Computed values

Sr$_3$As$_{10}$P$_4$ (#14)
functional: r2SCAN+rVV10
calculated energy gap: 1.5 eV

Li$_2$PbGeS$_4$ (#121)
functional: an optimally tuned hybrid with spin-orbit coupling
calculated energy gap: 2.5 eV
expt.: optical gap = 2.41 eV (reported as an indirect gap, at an unstated temperature)

CsNi$_2$Sb$_2$ (#12), NM calculation
functional: DFT-r2SCAN
calculated energy gap: 0.0 eV

Pb$_2$B$_2$O$_5$ (#15)
functional: DFT-HSE06
calculated energy gap: 3.2 eV

vacancy-ordered double perovskite Rb$_2$TeCl$_6$ (#225)
functional: DFT-HSE06
calculated energy gap: 3.2 eV
expt.: optical gap = 2.38 eV (300 K, diffuse reflectance)

Sn$_4$Sb$_5$Te$_3$ (#164)
functional: r2SCAN+rVV10
calculated energy gap: 0.0 eV

HgB$_2$S$_4$ (#2)
functional: DFT-HSE06
calculated energy gap: 3.6 eV

Sn2GeBr6 (R-3m)
functional: DFT-HSE06
calculated energy gap: 2.5 eV

MgGa2Te4 (I-42m)
functional: r2SCAN+rVV10
calculated energy gap: 1.0 eV

CaMgCd (#38)
functional: DFT-r2SCAN
calculated energy gap: 0.0 eV

MgBe$_2$As$_2$ (#164)
functional: HSE06+D3
calculated energy gap: 0.9 eV

SnICl (#29)
functional: G0W0 with spin-orbit coupling
calculated energy gap: 3.7 eV